We ran SevenNet-0 (machine-learned potential) on SnPbGe2Se2S2 (P1) and found that its volume is 26.1 Å³ per atom. When cubic cadmium monosulfide (F-43m) is calculated with GGA-PBEsol, the volume is 24.9 Å³ per atom. Experiment gives it a volume of 24.81 Å³/atom (diffraction). When silicon(IV) oxide (I-4) is calculated with Vashishta (force field), the volume is 15.3 Å³ per atom. Experimentally, SiO2 (P3221) has a volume of 12.54 Å³/atom (diffraction). When niobium(IV) selenide (R-3m) is calculated with DFT-LDA, the volume is 21.1 Å³ per atom. In experiments on NbSe2 (P-6m2), the volume is 22.24 Å³/atom (diffraction). When MoReS4 (Cm) is calculated with PBE+D3(BJ), the volume is 17.1 Å³ per atom. We ran PET-MAD-S 1.6 (machine-learned potential) on Ti3GeO8 (P3m1) and found that its volume is 23.3 Å³ per atom. When Pb4Hf2TiSnO12 (Imm2) is calculated with MACE-MPA-0 (machine-learned potential), the volume is 14.2 Å³ per atom. We ran MACE-MPA-0 (machine-learned potential) on MoAl5 (P6322) and found that its volume is 15.2 Å³ per atom. Measurements on it find a volume of 15.43 Å³/atom (diffraction). We ran BLYP on double perovskite barium magnesium tungstate (Fm-3m) and found that its volume is 14.3 Å³ per atom. In experiments on it, the volume is 13.32 Å³/atom (diffraction). We ran GGA-PBEsol on aluminium nitride and found that its volume is 10.5 Å³ per atom. Experimentally, it has a volume of 10.43 Å³/atom (diffraction). When ScVGe2 (Pmn21) is calculated with GGA-PBE, the volume is 16.8 Å³ per atom. We ran SevenNet-l3i5 (machine-learned potential) on Sr2MgN2 (I4/mmm) and found that its volume is 20.5 Å³ per atom. We ran GGA-PBE on PbSi3C3Sn (Pm) and found that its volume is 15.9 Å³ per atom. When Ga2BAsSb2 (Imm2) is calculated with SevenNet-0 (machine-learned potential) (remark: doubtful: it relaxed to a cell whose proportions differ from the given one's by over 8%), the volume is 22.6 Å³ per atom. When Hg2ZnSeTe2 (Imm2) is calculated with GGA-PBEsol, the volume is 30.2 Å³ per atom. We ran MACE-MPA-0 (machine-learned potential) on ordered Ge0.4Si0.6 (C2/m) and found that its volume is 21.4 Å³ per atom.